Simulation summary

PrCoMnSi2 in I-4m2 / DFT-PBEsol / magnetization M 0.11 μ_B/atom
Co6HfZr2Si6 in C2/m, +1% biaxial strain parallel to (100) / SevenNet-l3i5 (machine-learned potential) / energy relative to the unstrained structure 2.018 meV per atom / mean biaxial stress (tension positive) 2.380 GPa
TaSnSe4, sheet, +3% uniaxial strain along a shortest lattice vector, other dimensions held / DFT-PBEsol / mean nearest-neighbour (NN) spacing 2.611 Å / out-of-plane distance between the outermost atoms 3.080 Å / d_min(Ta–first shell) 2.562 Å / distance from tantalum to the furthest atom in its first coordination sphere 2.615 Å
calcium ruthenium trioxide (CaRuO3) in I4/mcm / r2SCAN+rVV10 / magnetization M 0.40 μ_B/atom
NbMnC in Pnc2, +2.4% [001] uniaxial strain / SevenNet-0 (machine-learned potential) / atomic volume 12.0 Å³ per atom
ordered Sc0.875Ga0.125N in P-6m2 / DFT-PBEsol / electron effective mass 0.48 m0
In5GaP6 in P3m1 / GFN1-xTB (tight binding) / elastic constant C44 24.28 GPa / Poisson's ratio (Voigt–Reuss–Hill average) 0.326 / hardness (Vickers, empirical estimate) 4.094 GPa / longitudinal wave velocity of the polycrystalline aggregate 4.858 km/s / polycrystalline transverse sound velocity 2.467 km/s / θ_D from elastic constants 278.7 K
RbNaLi2O2 in Pmn21, -1.2% uniaxial strain along [001] / DFT-r2SCAN / direction-averaged hole mass m_h (harmonic mean) 2.148 m0
CuPt-ordered InP0.5As0.5 in R3m / PET-OMat-S (machine-learned potential) / minimum optical phonon frequency ω_min at the Γ point (imaginary modes negative) 47.69 cm⁻¹
WMoCuAl5 in P4/mmm, +1.6% biaxial strain parallel to (001) / DFT-PBE / atomic volume 15.1 Å³ per atom
CuSrH3 in Pm-3m / SCAN / N(E) within ~0.2 eV of E_F 0.049 states/eV per atom
fcc Ir in Fm-3m / DFT-PBE / atomic volume 14.4 Å³ per atom [experimental value: volume = 14.15 Å³/atom (diffraction)]
TlCd in P4/mmm / WC / calculated band gap 0.00 eV
LiGaF4 in R-3m / DFT (LDA) (remark: doubtful) / direction-averaged hole mass m_h (harmonic mean) 3.075 m0
CuBiSeCl2 in Cmcm, +1.6% biaxial strain parallel to (001) / r2SCAN+D3(BJ) / energy relative to the unstrained structure 1.645 meV per atom / mean biaxial stress (tension positive) 0.839 GPa
NaYAsBr in P4/mmm, -2% biaxial strain parallel to (001) / optB88-vdW / minimum optical phonon frequency ω_min at the Γ point (imaginary modes negative) 64.41 cm⁻¹